Simulation summary

| compound | symmetry | system | expt. | method | remark | result |
|---|---|---|---|---|---|---|
| VCo3Se6 | R-3, no. 148 | - | - | DFT (r2SCAN) | - | volume 17.9 Å3/atom |
| orthorhombic GeS | Pnma, no. 62 | +3.6% shear strain between [010] and [001] | - | r2SCAN+rVV10 | - | average nearest-neighbor distance ⟨d_NN⟩ 2.409 angstrom; shortest S–neighbor distance in the first coordination shell 2.409 angstrom; longest S–X distance (X = first-shell neighbor) 2.436 angstrom |
| Yb4SiSe3 | Pmmm | - | - | SG4 | 4f levels left out | computed band-gap energy 0.00 eV |
| EuCo4As3 | P4/mmm, no. 123 | - | - | PBEsol+SOC | - | total magnetic moment per atom 0.86 Bohr magnetons per atom |
| coesite (SiO2) | C2/c | -1.6% biaxial strain in the (010) plane | SiO2 (amorphous): electron mass 0.5 m_e (film, tunnelling effective mass, thermally grown thin oxide, Fowler-Nordheim tunnelling) | N12 | - | electron band mass 0.52 m₀ |
| Sc2GeS4 | C2/m, no. 12 | - | - | SCAN0 | - | computed band-gap energy 1.96 eV |
| HfTaS2Se2 | - | sheet, +4.8% biaxial strain in its plane | - | r2SCAN+SOC | - | computed band-gap energy 0.00 eV |
| Sr2Al2O5 | Immm | - | - | hybrid DFT (HSE06) | - | formation energy from the elements -2.80 eV per atom |
| TaNb2Si6 | I2_12_12_1, no. 24 | I212121 order with 67% unlike pairs | - | DFT (r2SCAN) | - | volume 14.5 Å3/atom |
| YPdAu4 | R3m | - | - | DFT (PBEsol) | - | volume 18.4 Å3/atom |
| TiCo2Al2 | R3m | -1% uniaxial strain along [0001] | - | DFT (PBEsol) | - | length of lattice vector a 2.751 angstrom; unit-cell edge length c 29.68 angstrom; density 5.628 g/cc; average nearest-neighbor distance ⟨d_NN⟩ 2.452 angstrom; shortest Co–neighbor distance in the first coordination shell 2.446 angstrom; longest Co–X distance (X = first-shell neighbor) 2.751 angstrom |
| Zr2TiBi | Cmcm, no. 63 | -0.75% uniaxial strain along [001] | - | PET-OMat-S (machine-learned potential) | doubtful: it relaxed to a cell whose proportions differ from the given one's by over 8% | volume 23.1 Å3/atom |
| C5FeO5 | C2/c | at 3 GPa | C5FeO5 (C2/c) at ambient pressure: volume 16.01 Å³/atom (diffraction) | HSE06+D3 | - | volume 13.3 Å3/atom |
| Fe4CoNi15 | P4/mmm | -1% uniaxial strain along [110] | - | HISS | - | density of states within about 0.4 eV of the Fermi energy 0.170 states/eV per atom; electron spin polarization in an energy window around E_F 7.11 %; highest spin magnetic moment among all atomic sites 3.589 μB |
| Ti3SnS5Se3 | P3m1, no. 156 | on the lattice of Hf3SnS5Se3 | - | rev-vdW-DF2 | doubtful: the gap is so narrow that the bands may be crossed or inverted | computed band-gap energy 0.11 eV |
| Ag4CuIn3 | P3m1 | - | - | DFT (r2SCAN) | - | length of lattice vector a 3.107 angstrom; unit-cell edge length c 18.18 angstrom; density 9.171 g/cc; average nearest-neighbor distance ⟨d_NN⟩ 2.841 angstrom; shortest Cu–neighbor distance in the first coordination shell 2.669 angstrom; longest Cu–X distance (X = first-shell neighbor) 2.724 angstrom |